- Ni6 Ta1 Tl1 [No. 123]: MACE-MPA-0 (machine-learned potential) (remark: without LO-TO splitting) highest phonon wavenumber at q = 0 (without LO–TO splitting) 234 cm-1
- rhombohedral Bi [No. 166], +3% uniaxial deformation along [1-100]: HSE06 (remark: without LO-TO splitting) highest phonon wavenumber at q = 0 (without LO–TO splitting) 114 cm-1; vs experiment: unstrained Bi (rhombohedral (A7), R-3m): highest zone-centre phonon = 98 cm⁻¹ (Raman)
- V2O [P-3m1]: HISS (remark: without LO-TO splitting) highest phonon wavenumber at q = 0 (without LO–TO splitting) 515 cm-1
- Hf2ZnGa [Fm-3m]: PBEsol (remark: without LO-TO splitting) highest phonon wavenumber at q = 0 (without LO–TO splitting) 179 cm-1